Calculated properties

Compound, Symmetry, System, measured, Method, Remark, Result
SrPdO3, P63/mmc, -, -, DFT (r2SCAN), -, calculated Eg (direct) 2.004 eV
Ga4CdAs4Se, R3m, [11-20] axis strained uniaxially by +2%, -, hybrid DFT (HSE06), -, lattice parameter c 50.32 Å; D_calc 5.293 g/cm^3; average nearest-neighbor distance ⟨dNN⟩ 2.474 Å; shortest Ga nearest-neighbour distance 2.431 Å; longest Ga bond length in the first coordination shell 2.488 Å; average Poisson strain -0.450 %
TiCo4Cu, F-43m, -, -, DFT (LDA), doubtful: it includes the strain energy of another functional's geometry, heat of formation -0.12 eV/atom
Cs2KCrBrCl5, I4mm, -, -, BLYP, -, largest local spin magnetic moment μ_spin 2.858 μB
CdRbCO3F, P-6m2, lattice parameters set to KCdCO3F values, "unstrained CdRbCO3F (P-6m2): optical gap 5.05 eV (powder, diffuse reflectance)", r²SCAN+D4, -, calculated E_gap 2.66 eV
BiAg3O4, Amm2, -, -, AM05, doubtful: it includes the strain energy of another functional's geometry, energy difference ΔE with respect to the I-42m ordered configuration -7.531 meV per atom
ordered Sc0.625Ga0.375N, Cmm2, -, -, DSH, -, calculated E_gap 2.40 eV
CuPd6Pt, P4/mmm, lattice parameters set to PtPd6Au values, -, DFT (LDA), -, electronic density of states near the Fermi level (within about 0.2 eV) 1.850 states/eV per atom
Pt7Zr, Fm-3m, [111] axis strained uniaxially by +1.5%, -, EAM (force field), -, mean atomic volume 16.2 Å³ per atom
Ga3Co7, C2/m, -, -, DFT (PBEsol), -, electronic density of states near the Fermi level (within about 0.2 eV) 0.995 states/eV per atom; spin polarization near EF -46.96 %; Voigt–Reuss–Hill shear modulus 66.23 GPa; Hill-averaged Young's modulus 179.4 GPa; largest local spin magnetic moment μ_spin 1.673 μB; Poisson's ratio (Hill) 0.355
Cu3Ag5, I4mm, [100] axis strained uniaxially by -3%, -, EAM (force field), -, mean atomic volume 15.1 Å³ per atom
GaCd3Zr2, Fmmm, -, -, DFT (PBEsol), -, mean atomic volume 19.8 Å³ per atom
germanium selenide, P63mc, -, -, rev-vdW-DF2, -, E − E(Pmma) 41.03 meV per atom
W3GeSi5, I4mm, -, -, SevenNet-l3i5 (machine-learned potential), -, heat of formation -0.28 eV/atom
SiSeS, Pm, -, -, GLLB-SC, -, calculated E_gap 4.25 eV
wurtzite GeC, P63mc, -2.25% biaxial strain in the (0001) plane, -, DFT (PBEsol), -, strain along the (0001) plane normal 0.498 %